First-principles data

Compound; Space group; Case; Theory; Remark; Result; experiment
Ba7SnW16O48; Cm; -; r²SCAN+U; -; bulk modulus 80 GPa; -
Ag2HgSiSe3S; Cm; H(i) defect; r²SCAN+rVV10, against HSE06's band edges; -; "defect's deepest level, from the nearer band edge 0.15 eV; defect's donor level, below the conduction-band bottom 0.15 eV; defect's acceptor level, above the valence-band top 1.07 eV; formation energy of interstitial H⁺ at the valence-band top 0.53 eV"; -
Ag4Hg3Sn2Se9; P1; -; r²SCAN; -; volume 28 Å³ per atom; -
Ti2Ni3Cu3; R32; -; r²SCAN; -; "density 7.88 g/cm³; energy above competing phases 34 meV/atom; cohesive energy 4.63 eV/atom; states at Fermi level 0.47 per eV per atom"; -
Y4Fe3Al16; Pm; v(Fe)⁰ defect, Fe-rich growth conditions; r²SCAN; -; formation energy 0.1 eV; -
Fe3Co7; C2/m; -; r²SCAN; -; "elongation of the equilibrium shape 1; flatness of the equilibrium shape 1; mean surface energy of the equilibrium shape 2.581 J/m²; formation energy of a 5 nm particle 0.114 eV per atom; sphericity of the equilibrium shape 0.94"; -
PrSeBr; P2_1/c; -; r²SCAN+rVV10; 4f moments left out; net magnetic moment 0.0 μB per atom; -
tripotassium phosphide (K3P); P6_3/mmc; -; HSE06+D3; -; formation energy -0.3 eV per atom; -
Cu8Ge3; P21/m; -; r²SCAN+rVV10; -; "shear modulus 49 GPa; Young's modulus 133 GPa"; -
TaNb2Be2; P4/mbm; face: (0 0 1); r²SCAN; -; "surface energy of the lowest termination of (001) 2.53 J/m²; work function of the lowest termination of (001) 3.80 eV"; -
MgTiN2; R-3m; (0001) surface; r²SCAN; -; surface energy 2.8 J/m²; -
nickel(II) orthosilicate (Ni2SiO4); Fd-3m; -; r²SCAN; -; formation energy -2.0 eV per atom; formation enthalpy = -1390 kJ/mol (powder, 298.15 K)
CaLuF5; C2/c; (11-2)-oriented surface; r²SCAN; -; "adsorption energy of CO by the try's functional -0.445 eV; length of the adsorbed CO's bond 1.120 Å"; -
CaNiO3; P6322; -; r²SCAN+U; -; volume 12 Å³ per atom; -
SrPd4Al8; I4/mmm; -; r²SCAN+rVV10; -; volume 16 Å³ per atom; -
Ca7HgHf12O32; Cm; -; r²SCAN; -; net magnetic moment 0.0 μB per atom; -
In2AlN3; Cmc2_1; anion: N; HSE06; -; energy of hydrolysis to NH3 -1.18 eV per H₂O; -
FeCoB; Fmmm; -; r²SCAN; -; "largest atomic moment 2.40 μB; magnetisation 1.62 T; size of the spin polarisation at Fermi level 59 %; lead of parallel spins over the best other order 102 meV per magnetic atom"; -
Zr4In2N; I4_1/amd; -; r²SCAN; -; net magnetic moment 0.0 μB per atom; -
CrZn15Ge16P32; I-4; -; HSE06; -; calculated band gap 1.3 eV; -
Ta3O6N; Cm; -; r²SCAN+rVV10; -; formation energy -2.8 eV per atom; -
Fe4CoSi; P4/mmm; -; r²SCAN; -; "shear modulus 102 GPa; Young's modulus 261 GPa"; -
Sr2CoSi2O7; P-42_1m; v(O)⁰ defect, O-rich growth conditions; r²SCAN+U; -; formation energy 5.7 eV; -
ZrTaN3; Pnma; -; QSGW with the vertex; -; "band gap by QSGW with the vertex 0.70 eV; least direct gap by QSGW with the vertex 0.70 eV"; -